First-principles data

We ran PBEsol on ZrY3O (R-3m) and found that its density of states within about 0.4 eV of the Fermi level is 1.092 states/eV per atom.
When Br substituting for Te in Y5Te (P4/mmm) (1 in 4) is calculated with r²SCAN+D3(BJ)-ATM, the density of states within about 0.4 eV of the Fermi level is 1.258 states/eV per atom.
When CoIr2Ru (I-4m2) is calculated with r2SCAN, the density of states within about 0.4 eV of the Fermi level is 1.183 states/eV per atom.
We ran GAM on the N_C defect in Y5C (R-3m) (1 in 4) and found that its density of states within about 0.4 eV of the Fermi level is 1.241 states/eV per atom.
We ran MS0 on the Sn_Al defect in Al2Sr3Si2 (C2/m) (1 in 10) and found that its density of states within about 0.4 eV of the Fermi level is 0.290 states/eV per atom.
We ran HSE06 on F substituting for N in Ti4N (Cmmm) (1 in 6) and found that its density of states within about 0.4 eV of the Fermi level is 0.427 states/eV per atom.
When the Zn_Co defect (next to 6 Co and 6 Ni) in Ni5Co2Fe3 (P3m1) (12.5% Zn) is calculated with r2SCAN, the density of states within about 0.4 eV of the Fermi level is 0.903 states/eV per atom, the spin polarisation near the Fermi level is -69.54 %, the net spin moment of the cell is 58.95 μB and the largest spin moment on one atom is 2.779 μB.
When the neutral V_Sn defect (7-fold site) in Sn7Ni3 (Im-3m) (40-atom cell) is calculated with PBEsol (remark: doubtful), the density of states within about 0.4 eV of the Fermi level is 0.553 states/eV per atom.
We ran BEEF-vdW on a sheet of TaMn2S6 and found that its density of states within about 0.4 eV of the Fermi level is 0.369 states/eV per atom, its spin polarisation near the Fermi level is -57.80 % and its largest spin moment on one atom is 2.531 μB.
We ran GFN1-xTB (tight binding) on Zr4SeS (C2/m) and found that its density of states within about 0.4 eV of the Fermi level is 2.952 states/eV per atom.
When Bi3Se4 (R-3m) is calculated with HISS, the density of states within about 0.4 eV of the Fermi level is 0.308 states/eV per atom.
We ran HISS on BiPd2 (Cmc21) and found that its density of states within about 0.4 eV of the Fermi level is 0.246 states/eV per atom.
When the neutral V_Se defect (site 2 of 4) in Pt3TaSe8 (P-3m1) (36-atom cell) is calculated with LDA, the density of states within about 0.4 eV of the Fermi level is 0.342 states/eV per atom.
We ran vdW-DF2 on LaCrFeP2 (I-4m2) and found that its density of states within about 0.4 eV of the Fermi level is 0.829 states/eV per atom, its spin polarisation near the Fermi level is -12.65 % and its largest spin moment on one atom is 1.456 μB.
When the neutral Co_i defect in AgCoZr4 (P4/mmm) (24-atom cell) is calculated with PBEsol, the density of states within about 0.4 eV of the Fermi level is 0.828 states/eV per atom, the net spin moment of the cell is 0.000 μB and the largest spin moment on one atom is 0.000 μB.
We ran r2SCAN on the neutral V_In defect in InMg2N (R-3m) (28-atom cell) and found that its density of states within about 0.4 eV of the Fermi level is 0.244 states/eV per atom.
We ran HSE06 on tetragonal perovskite RuSrO3 (I4/mcm) and found that its density of states within about 0.4 eV of the Fermi level is 0.183 states/eV per atom, its spin polarisation near the Fermi level is -98.84 % and its largest spin moment on one atom is 1.258 μB. Experiment gives RuSrO3 (Pnma) an ordered moment of 1.4 μB (for Ru, neutron powder diffraction).
When Sn2Au4SrBa3 (C2) is calculated with LDA, the density of states within about 0.4 eV of the Fermi level is 0.413 states/eV per atom.
We ran r2SCAN on Sn2Si3 (Cm) (remark: doubtful: the average over energy may be far from the value at the Fermi level itself, and can even change the other way) and found that its density of states within about 0.4 eV of the Fermi level is 0.061 states/eV per atom.
When the Pd_Ir defect in Ir2RuSi2 (P-3m1) (1 in 12) is calculated with r2SCAN, the density of states within about 0.4 eV of the Fermi level is 0.484 states/eV per atom.
We ran PBEsol on the Cd_Au defect in AuRhNb6 (Pm-3) (1 in 4) and found that its density of states within about 0.4 eV of the Fermi level is 0.979 states/eV per atom.
We ran HSEsol on a neutral La vacancy in CaLaSe2 (P4/mmm) (32-atom cell) and found that its density of states within about 0.4 eV of the Fermi level is 0.233 states/eV per atom.
When the W_Sc defect in Heusler GaCu2Sc (1 in 8) is calculated with rev-vdW-DF2, the density of states within about 0.4 eV of the Fermi level is 0.309 states/eV per atom.
When Nb substituting for Ti (3-fold site) in Ti3C2Si (P63/mmc) (1 in 24) is calculated with r2SCAN, the density of states within about 0.4 eV of the Fermi level is 0.301 states/eV per atom.
When the Cu_Au defect in Ag2Au (Immm) (1 in 9) is calculated with r2SCAN, the density of states within about 0.4 eV of the Fermi level is 0.269 states/eV per atom.
We ran HSE06 on the Hf_Sc defect in Rh2ZrSc (P4/mmm) (1 in 8) and found that its density of states within about 0.4 eV of the Fermi level is 0.577 states/eV per atom.
We ran r2SCAN on Sn6Zn6ZrLa5 (P3) (far pair) and found that its density of states within about 0.4 eV of the Fermi level is 0.342 states/eV per atom and its interaction energy of the pair (negative for attraction) is -0.649 eV.
We ran r²SCAN-L on IrCaO3 (Cmcm) and found that its density of states within about 0.4 eV of the Fermi level is 0.544 states/eV per atom.
When Sn4Ni15Sb (P4/mmm) is calculated with r2SCAN (remark: doubtful: the average over energy may be far from the value at the Fermi level itself, and can even change the other way), the density of states within about 0.4 eV of the Fermi level is 0.636 states/eV per atom.
We ran OFR2 on TiWC2 (Pmm2) and found that its density of states within about 0.4 eV of the Fermi level is 0.751 states/eV per atom.
We ran HSE06 on the neutral C_i defect in CrWNb2C2 (P4mm) (24-atom cell) and found that its density of states within about 0.4 eV of the Fermi level is 0.387 states/eV per atom.
When the Co_Ni defect (4-fold site) in GaNi3Ca2Si4 (C222) (1 in 9) is calculated with HSE12s, the density of states within about 0.4 eV of the Fermi level is 0.313 states/eV per atom.